According to PET-MAD-S 1.6 (machine-learned potential), C15 ScNi₂ (P = 10 GPa) has a lowest optical phonon frequency at Γ (imaginary shown as negative) of 130.6 1/cm.
At the DFT (PBEsol) level, cubic Ca₂WInO₆ (Fm3̄m) (remark: without LO-TO splitting) shows a highest Γ-point phonon frequency of 882 1/cm.
At the PET-OMat-S (machine-learned potential) level, wurtzite HgS (P63mc) shows a K0 of 50 GPa. Experimentally, HgS (phase not stated) has a bulk modulus of 68.6 GPa.
According to N12, tetragonal Sc₆AlN₇ (I4/mmm) (remark: doubtful: it includes the strain energy of another functional's geometry) has a formation energy from the elements of -1.60 eV per atom.
At the OFR2 level, hexagonal nickel carbide (Ni₃C) (P6₃22) ((101̄0) plane strained biaxially by +2.25%) shows an electronic density of states near the Fermi level (within about 0.2 eV) of 0.652 states/eV per atom.
At the hybrid DFT (HSE06) level, SrNiO3 (P63mc) (-2.25% biaxial strain in the (11-20) plane) shows an atomic volume of 11.7 Å^3/atom.
According to DFT (r2SCAN), tetragonal Sc₈Fe₃RuPd₄ (I4/mmm) (P = 3 GPa) has a volumetric strain of -2.213 %.
According to rev-vdW-DF2, orthorhombic MgCu₂ZnO₄ (Pmm2) has a net magnetic moment μ of 0.07 μB per atom.
According to hybrid DFT (HSE06), monoclinic EuMg₅ (C2/m) has a calculated VBM–CBM gap of 0.00 eV.
At the BLYP+D3 level, GeGaSbSe (P3m1) (remark: doubtful: it relaxed to a cell whose proportions differ from the given one's by over 8%) shows an atomic volume of 28.9 Å^3/atom.
At the r²SCAN+rVV10 level, V2Mn4GeSi (I4mm) (remark: doubtful) shows a net magnetic moment μ of 0.25 μB per atom.
According to DFT (r2SCAN), orthorhombic Hg₅MgSe₅Te (Pmm2) has a calculated VBM–CBM gap of 0.00 eV.
At the SevenNet-0 (machine-learned potential) level, tetragonal In₂Pt (I4/mcm) shows an atomic volume of 21.5 Å^3/atom. In experiments on In2Pt (Fm-3m), the volume is 21.48 Å³/atom (diffraction).
According to SOGGA, orthorhombic Ni₆Al₅Ge (Cmmm) (remark: doubtful: it includes the strain energy of another functional's geometry) has a formation energy from the elements of -0.61 eV per atom.
At the PET-OMat-S (machine-learned potential) level, orthorhombic Hf₄NbMoN₆ (Amm2) shows a K0 of 275 GPa.
According to HSE03, tetragonal YGe₂TaO₈ (I4̄m2) ([001] axis strained uniaxially by +4.5%) has a calculated VBM–CBM gap of 4.60 eV.
According to DFT-LDA, trigonal Ti₃VS₆Se₂ (P3m1) has an electronic density of states near the Fermi level (within about 0.4 eV) of 0.567 states/eV per atom, a spin polarization ratio near the Fermi energy of -5.69 % and a maximum atom-resolved spin moment of 0.661 μB.
At the vdW-DF3-opt1 level, monoclinic Y₂C₃N₆ (C2/m) ((001) plane strained biaxially by -2.4%) shows a calculated min. direct gap of 2.469 eV.
According to TM, CsTlRuCl6 (F-43m) has a calculated VBM–CBM gap of 0.00 eV.
According to SCAN, alpha-NbPd₃ ((001) plane strained biaxially by +2.4%) has an electronic density of states near the Fermi level (within about 0.2 eV) of 0.450 states/eV per atom, an average Fermi velocity of 4.641 10⁵ m/s, a strain energy Es of 15.34 meV/atom and an average in-plane stress (tensile positive) of 6.521 GPa.
According to GLLB-SC, orthorhombic In₂Al₂PAs₃ (Cmm2) ((001) plane strained biaxially by -3%) has a calculated min. direct gap of 1.830 eV.
At the DFT (PBEsol) level, hexagonal Nb₄ZnSnC₂ (P6̄m2) shows an atomic volume of 14.9 Å^3/atom.
At the rev-vdW-DF2 level, monoclinic NbOBrI₂ (C2/m) (P = 2 GPa) shows an atomic volume of 26.9 Å^3/atom.
At the BLYP+D3(BJ) level, cubic perovskite strontium stannate shows a CBM effective mass of 0.14 m_0.